| compound | space group | case | lab value | method | remark | result |
|---|---|---|---|---|---|---|
| orthorhombic Sc2InN3 | Immm, orthorhombic | - | - | PET-OMat-S (machine-learned potential) | without LO-TO splitting | ω_max(Γ) 533 cm⁻¹ |
| tetragonal ordered Ge0.5Sn0.5S0.5Te0.5 | P4/mmm, tetragonal | - | - | PET-OMat-S (machine-learned potential) | - | average volume per atom 26.9 Å3/atom |
| TaNbS8 | P422 | - | - | GGA-PBEsol | - | average volume per atom 18.4 Å3/atom |
| orthorhombic SnSi2O6 | C222, orthorhombic | - | - | GGA-PBEsol | - | average volume per atom 16.3 Å3/atom |
| monoclinic TiTaGeSi3 | C2, monoclinic | - | - | r²SCAN | doubtful: it includes the strain energy of another functional's geometry | ΔEf -0.42 eV/atom |
| HgGaSeTe | P4/mmm | - | - | PET-OMAD-S (machine-learned potential) | - | softest optical mode frequency at q = 0 (negative if unstable) -72.52 cm⁻¹ |
| hexagonal CdLa4OS6 | P6_3mc, hexagonal | - | - | LDA | - | calculated VBM–CBM gap 2.23 eV |
| orthorhombic Ge2N2O | Cmc2_1, orthorhombic | ε = +3% along [010], all other strain components zero | - | HSE06@PBE | - | calculated Eg (direct) 4.059 eV |
| boron monoarsenide (BAs) | - | nanosheet | - | GGA-PBE | - | calculated VBM–CBM gap 0.76 eV |
| trigonal magnesium germanium nitride (MgGeN2) | P3m1, trigonal | - | MgGeN2 (Pna21): band gap 4.28 eV (film, optical transmittance) | SCAN | - | calculated VBM–CBM gap 0.35 eV |
| rhombohedral AlIn4N2As3 | R3m, rhombohedral | - | - | r²SCAN+D3(BJ) | - | average volume per atom 21.5 Å3/atom |
| orthorhombic selenium(I) bromide (SeBr) | Aea2, orthorhombic | (010) biaxial strain, ε = +1.6% | - | HSE06@PBE | - | calculated Eg (direct) 2.194 eV |